Simulation summary

[HSE06@PBE] Ga₃AlPAs₃ [#8], (010) slab, 6.0 Å film: calculated electronic band gap = 0.9 eV
[PBE+D3(BJ)] β-Sn3N4 [P63/m], (0001) surface, 6.9 Å film: calculated electronic band gap = 0.2 eV; vs experiment: bulk Sn3N4 (Fd-3m): band gap = 1.6 eV (powder, soft X-ray absorption and emission spectroscopy)
[LDA] AuGaTe2 [P3m1], (11-20) surface, 8.8 Å film: calculated electronic band gap = 0.8 eV
[PW91] Na3OBr [Pm-3m]: calculated electronic band gap = 2.0 eV
[PBEsol] NiCuSi [#216], (110) slab, 3.8 Å film: calculated electronic band gap = 0.0 eV
[PBEsol] SnSi₂Ge₃ [#119]: calculated electronic band gap = 0.2 eV
[LDA] CaPbS2 [R-3m]: calculated electronic band gap = 1.5 eV
[PBE] ScTaO₄ [#12]: calculated electronic band gap = 3.6 eV
[LDA] Rb₂CaHfSe₄ [#12], (010) slab, 4.0 Å film: calculated electronic band gap = 2.4 eV
[PBE] tetragonal SrHfO₃ [#140]: calculated electronic band gap = 4.2 eV; vs experiment: SrHfO3 (cubic perovskite, Pm-3m): band gap = 6.1 eV
[PBEsol] Ge₄H, two-dimensional (2D) nanosheet, with Br for the outermost H (remark: doubtful: the gap is so narrow that the bands may be crossed or inverted): calculated electronic band gap = 0.1 eV
[PBE0@PBE] Zn₂PI [#156]: calculated electronic band gap = 2.5 eV
[PBE+D3(BJ)] VS₂ [#166]: calculated electronic band gap = 0.0 eV
[PBEsol] HfSnO₄ [#65]: calculated electronic band gap = 2.1 eV
[HSE06] Sn₂Ge₂SSe₃ [#6]: calculated electronic band gap = 1.2 eV
[HSE03] K2AlInTe4 [I-42m]: calculated electronic band gap = 1.9 eV
[r²SCAN] AlNbO₄ [#60], (010) slab, 16.9 Å film: calculated electronic band gap = 3.1 eV
[PBE+rVV10L] ordered W₀.₅Mo₀.₅S₂ [#8]: calculated electronic band gap = 0.8 eV; vs experiment: W0.5Mo0.5S2 (alloy, P63/mmc): band gap = 1.4 eV (photoluminescence at ambient conditions)
[PBEsol+D3(BJ)] ordered AlAs₀.₅Sb₀.₅ [#160], (11-20) slab, 10.5 Å film: calculated electronic band gap = 0.5 eV
[PBE0@PBE] AgTlSe [#62], (010) slab, 11.5 Å film: calculated electronic band gap = 2.2 eV
[PW91] SnS₂ [#227]: calculated electronic band gap = 1.2 eV; vs experiment: SnS2 (P-3m1): band gap = 2.1 eV (n-type)
[HSEsol] rhombohedral Sb₂Te₃: calculated electronic band gap = 0.3 eV; vs experiment: band gap = 0.28 eV
[PW91] In₅GaP₆ [#157], (10-10) slab, 12.5 Å film: calculated electronic band gap = 1.2 eV
[TPSS] TiNiGe [Pnma]: calculated electronic band gap = 0.0 eV
[r²SCAN] GeSi3 [Imm2]: calculated electronic band gap = 0.6 eV
[PBE0@PBE] ordered As₂S₁.₅Se₁.₅ [#8]: calculated electronic band gap = 1.9 eV; vs experiment: As2S1.5Se1.5 (amorphous): optical gap = 2.0 eV
[r²SCAN] rutile TiO₂ [#136], (001) slab, 5.9 Å film: calculated electronic band gap = 3.1 eV; vs experiment: bulk TiO2 (rutile, P42/mnm): band gap = 3.0 eV
[r²SCAN] MnCo₃ [#47], (110) slab, 4.0 Å film: calculated electronic band gap = 0.0 eV
[revTPSS] Li₂SnN₂ [#164], (10-11) slab, 10.1 Å film: calculated electronic band gap = 1.3 eV
[PBEsol] InGaNAs, (11-20) film, about 7 Å thick (on the ordered crystal's own axes), with P for the outermost As: calculated electronic band gap = 0.2 eV
[HSE06@PBE] ZnTe, (10-10) film, about 11 Å thick: calculated electronic band gap = 2.4 eV
[PBE0@PBE] ordered Ga₀.₅Al₁.₅O₃ [#148], (11-20) slab, 4.8 Å film: calculated electronic band gap = 5.4 eV; vs experiment: Ga0.5Al1.5O3 (alloy, R-3c): band gap = 7.88 eV (film, XPS energy-loss onset)